Calculated properties

In experiments on CaF2 (Fm-3m), the volume is 13.50 Å³/atom (100 K, diffraction). PBE+D4 gives CaF2 (P4/mmm) a volume of 14.2 Å³/atom.

PET-OMat-S (machine-learned potential) gives TiCr3N4 (Pm-3m, No. 221) (remark: not the ground state) a volume of 9.0 Å³/atom.

DFT (PBEsol) predicts that Ba2ZrNbO6 (P4/mmm, No. 123) has a volume of 14.1 Å³/atom.

PET-OMAD-S (machine-learned potential) gives ZrWO5 (I4mm) a volume of 19.5 Å³/atom.

r2SCAN meta-GGA predicts that ordered Hf0.25Zr0.75O2 (P-4m2, No. 115) ((001) plane strained biaxially by +1.6%) has a volume of 11.5 Å³/atom.

r2SCAN+rVV10 gives SnHgSe2 (P-6m2, No. 187) a volume of 34.8 Å³/atom.

SevenNet-0 (machine-learned potential) predicts that TaW2MoP4 (Pmm2, No. 25) (+3% [100] uniaxial strain) has a volume of 15.0 Å³/atom.

In experiments on Sb (R-3m), the volume is 29.99 Å³/atom (78 K, diffraction). DFT (PBE) predicts that rhombohedral elemental antimony has a volume of 31.8 Å³/atom.